DFT results

NiVO₄ in C2/m, #12 by DFT-r2SCAN → density 4.39 g/cm³, energy above competing phases 60 meV/atom, cohesive energy 5.30 eV/atom
NpAl₃ in Pm-3m, #221 by r2SCAN, from the Fermi surface → mean plasma frequency 3.63 eV
HfTa₂Si₆ in C222, #21 by DFT-r2SCAN → energy of formation -0.47 eV/atom
orthorhombic bismuth tantalate, neutral point defect V_Bi, Bi-rich regime by DFT-r2SCAN → defect formation energy 6.84 eV
ScGeSi in Cmcm, #63, (111) surface plane by DFT-r2SCAN → surface energy 1.04 J/m2
Mg₃Rh₄As in I4/mmm, #139, (100) surface plane by DFT-r2SCAN → surface energy 1.56 J/m2
Fe₄CoSiB₂ in I4/mcm, #140, (001) surface plane by DFT-r2SCAN → work function 4.59 eV
cubic yttrium(III) oxide by DFT-HSE06 → computed band gap 5.69 eV; vs experimental value: band gap 5.6 eV (approximate value)
BaAgInSn₂ in I4mm, #107 by DFT-r2SCAN → net moment 0.00 μB/atom
K₄Sn₂Si₃O₁₂ in R-3c, #167 by evGW0 from r2SCAN → least direct gap by evGW0 6.51 eV
Lu8Y7VO24 in P-3m1, (010) surface by DFT-r2SCAN → surface energy 1.33 J/m2
La5Pt2O12 in C2/m by DFT-r2SCAN → mean surface energy of the equilibrium shape 1.03 J/m², share of the equilibrium shape on its main form of face 41 %, flatness of the equilibrium shape 1.363, elongation of the equilibrium shape 1.12, sphericity of the equilibrium shape 0.90, formation energy of a 5 nm particle -2.589 eV per atom
AuIn₃O₆ in C2/m, #12 by DFT-HSE06 → computed band gap 1.44 eV
KGd2CuS4 in Cmcm by DFT-r2SCAN → bulk modulus 56 GPa
fluorite-type CoSi2 in Fm-3m, interstitial Ga by DFT-r2SCAN (remark: with one Co atom pushed out of its site, with the framework broken) → binding energy of one added Ga atom -1.77 eV
VS₃ in P2₁/m, #11, scheme: MBD-FI, parts: layers by HSE06 without dispersion (on r2SCAN+rVV10's structures) → exfoliation energy in HSE06 without a dispersion term -2.8 meV/Å²
Sc5Ga2Sb in I4/mcm, (102) surface by r2SCAN+rVV10 → work function 3.73 eV
Cu₂ZrSn in P6₃/mmc, #194, (11-21) surface plane by DFT-r2SCAN → work function 4.28 eV
Ge₃As₂Se₆ in R-3m, #166 by G₀W₀@r2SCAN → computed band gap by G0W0 0.51 eV
α-copper iodate by r2SCAN+U → density 5.19 g/cm³, energy above competing phases -60 meV/atom; vs experimental value: density 5.275 g/cm³ (α, monoclinic)
VNi₄Pt₄ in I4/mmm, #139 by DFT-r2SCAN → largest atomic moment 0.63 μB, magnetisation 0.25 T, size of the spin polarisation at Fermi level 54 %
strontium hexafluorophosphate (Sr(PF₆)₂) in P-4m2, #115 by r2SCAN+rVV10 → energy of formation -3.15 eV/atom
Sc₅ZrN₄ in C2/m, #12 by DFT-r2SCAN → energy of formation -1.71 eV/atom
SrO₃ in Aea2, #41, (100) surface plane by DFT-r2SCAN → adsorption energy of whole CH4 in r2SCAN -0.18 eV
Ge3F8 in P21/c, Te on Ge's site by the study of a defect in HSE06 (with r2SCAN+rVV10's lattice and size correction) → defect's donor level by HSE06, below the conduction-band bottom 4.53 eV, defect's deepest level by HSE06, from the nearer band edge 1.40 eV
L12 TiZn3 in Pm-3m by DFT-r2SCAN → volume 14.6 Å³/atom; vs experimental value: volume 15.20 Å³/atom (diffraction)
Ca₃TlBi₂ in P4/mmm, #123 by r2SCAN+rVV10 → density 6.89 g/cm³, energy above competing phases 133 meV/atom, cohesive energy 3.10 eV/atom, states at Fermi level 0.55 per eV per atom
LaHfPt in P4/nmm, #129 by DFT-r2SCAN → energy of formation -0.93 eV/atom
Zr₂Ge₃ in Fmmm, #69 by DFT-r2SCAN → density 7.12 g/cm³, energy above competing phases 67 meV/atom, cohesive energy 5.26 eV/atom, states at Fermi level 0.20 per eV per atom
full-Heusler Sr₂AuBi by DFT-r2SCAN → density 7.62 g/cm³, energy above competing phases 37 meV/atom, cohesive energy 3.30 eV/atom
Sr₃Ge₂O₇ in P-1, #2 by r2SCAN+rVV10 → density 4.12 g/cm³, energy above competing phases 86 meV/atom, cohesive energy 5.45 eV/atom
Sc₅ZrCu₄ in P4mm, #99 by DFT-r2SCAN → energy of formation -0.18 eV/atom